Computed values

RuNiAgAl₂ [I4mm, tetragonal] (+2.25% biaxial strain in the (001) plane) was studied in hybrid DFT (HSE06), where its computed band gap equals 0.00 eV.
ZrMoS₃Te [P3m1, trigonal] was studied in HSE06+D3(BJ), where its lowest optical phonon at the zone centre (negative if imaginary) equals 33.33 cm⁻¹.
Within PBEsol+DMFT, TiSnS4 [P3m1] (-3% biaxial strain in the (0001) plane) is found to have a largest lasting moment of a d shell in the paramagnet of 0.000 μB and a largest instantaneous moment of a d shell of 1.437 μB.
Cs₂MgBr₄ [I4/mmm, tetragonal] was studied in DFT (PBEsol), where its computed band gap equals 3.79 eV.
LiNbO3-type magnesium metastannate was studied in DFT (PBEsol), where its volume equals 11.2 Å³ per atom.
Within SCAN, ScZr2Mg [I-4m2] is found to have a density of states within about 0.2 eV of the Fermi level of 1.202 states/eV per atom and a mean Fermi velocity of 2.482 10⁵ m/s.
Mg2SSe [I41/amd] (at 2 GPa) was studied in hybrid DFT (HSE06), where its volume equals 18.5 Å³ per atom.
Au₂CuAl₃ [P3̄m1, trigonal] was studied in MACE-MPA-0 (machine-learned potential), where its volume equals 15.7 Å³ per atom.
In the lab, unstrained Ba5Ta4O15 (P-3m1) shows a band gap of 4.5 eV (powder, diffuse reflectance). hexagonal perovskite Ba₅Ta₄O₁₅ (+3% biaxial strain in the (0001) plane, other dimensions held) was studied in r²SCAN+SOC, where its computed band gap equals 3.43 eV.
Within DFT (PBEsol), alpha-titanium is found to have a resistivity times mean free path, ρλ (in the basal plane) of 12.32 10⁻¹⁶ Ω m² and a resistivity times mean free path, ρλ (along c) of 9.651 10⁻¹⁶ Ω m².
Within DFT (r2SCAN), In₃P₂As [P3m1, trigonal] is found to have an energy of formation of -0.38 eV per atom.
Within rVV10, SrPdTe [F-43m] (remark: without LO-TO splitting) is found to have a top optical phonon of 137 cm⁻¹.
Within DFT (PBEsol), TiMoCu [P4/nmm, tetragonal] is found to have a volume of 14.2 Å³ per atom.
Within vdW-DF-cx, AgCuAl₂O₄ [P6̄m2, hexagonal] is found to have a computed band gap of 1.17 eV.
Within DFT (LDA), CaMgSe₂ [R3m, rhombohedral] is found to have a volume of 22.1 Å³ per atom.
B2Al2P3Sb [R3m] was studied in DFT (r2SCAN), where its density of states within about 0.2 eV of the Fermi level equals 0.214 states/eV per atom.
TiGaAl [P4/nmm, tetragonal] was studied in PBEsol+DMFT, where its largest lasting moment of a d shell in the paramagnet equals 0.161 μB, its largest instantaneous moment of a d shell equals 1.661 μB and its mass enhancement of the quasiparticles equals 1.173.
LaAlWO6 [P312] was studied in DFT (LDA), where its computed band gap equals 3.06 eV.
Within PET-OMAD-S (machine-learned potential), Mg₄GeSe₄S [Cm, monoclinic] is found to have a volume of 20.0 Å³ per atom.
SrPbF6 [R-3] was studied in DFT (PBEsol) (remark: doubtful), where its hole mass (harmonic mean over directions) equals 7.554 m_e.
zinc-blende mercury telluride (-4.5% biaxial strain in the (001) plane) was studied in DFT (PBEsol), where its lowest optical phonon at the zone centre (negative if imaginary) equals 112.9 cm⁻¹.
Zr₂AlN [R3̄m, rhombohedral] was studied in DFT (PBEsol), where its volume equals 16.1 Å³ per atom.
ordered PbS₀.₂Se₀.₆Te₀.₂ [R3m, rhombohedral] was studied in DFT (LDA), where its energy of formation equals -0.57 eV per atom.
Pt₂InSn [P4/mmm, tetragonal] (on the lattice of Rh2InSn) was studied in DFT (r2SCAN), where its mean distance to the nearest neighbour equals 2.797 Å and its mean distance from the Pt site to its 12 nearest neighbours equals 2.893 Å.
ordered Mg₀.₅Zn₀.₅Se₀.₇₅Te₀.₂₅ [C2, monoclinic] was studied in MACE-MPA-0 (machine-learned potential), where its energy of formation equals -0.90 eV per atom.
Within PET-MAD-S 1.6 (machine-learned potential), TiRhPt [P6₃/mmc, hexagonal] is found to have a shear modulus (Hill average) of 59.54 GPa, a Young's modulus (Hill average) of 162.4 GPa, an elastic constant C11 of 303.4 GPa, an elastic constant C12 of 168.7 GPa, an elastic constant C13 of 127.3 GPa and an elastic constant C33 of 329.1 GPa.
SrSnV₂O₈ [P3̄m1, trigonal] (-1.5% biaxial strain in the (11-20) plane) was studied in DFT (PBEsol), where its volume equals 15.0 Å³ per atom.
Au₂CuSn [R3m, rhombohedral] was studied in DFT (PBEsol) (remark: without LO-TO splitting), where its top optical phonon equals 192 cm⁻¹.
Sr₂MnSnO₆ [I4/m, tetragonal] (-2.4% biaxial strain in the (001) plane) was studied in DFT (PBEsol), where its lowest optical phonon at the zone centre (negative if imaginary) equals 117.4 cm⁻¹.
TiMoRu3Ni3 [P4mm] was studied in PET-OMat-S (machine-learned potential), where its volume equals 13.1 Å³ per atom.
VTaC [R3m, rhombohedral] was studied in mBEEF (remark: doubtful: it includes the strain energy of another functional's geometry), where its energy of formation equals -0.40 eV per atom.
Within hybrid DFT (HSE06), ordered Rb₀.₅Li₀.₅F [Cmcm, orthorhombic] is found to have a computed smallest direct gap of 8.596 eV, a shear modulus (Hill average) of 20.55 GPa, a Young's modulus (Hill average) of 51.97 GPa, a Poisson's ratio (Hill average) of 0.265, a longitudinal speed of sound in a polycrystal of 4.293 km/s and a transverse speed of sound in a polycrystal of 2.429 km/s.